DFT results

Compound & Symmetry & System & Functional & Calculated minimum direct band gap [eV] & experiment \\
\hline
MgZnO₂ & I4₁/amd & -1.6% uniaxial strain along [001] & HSE12s & 5.338 & MgZnO2 (alloy, P63mc): band gap = 4.5 eV (film) \\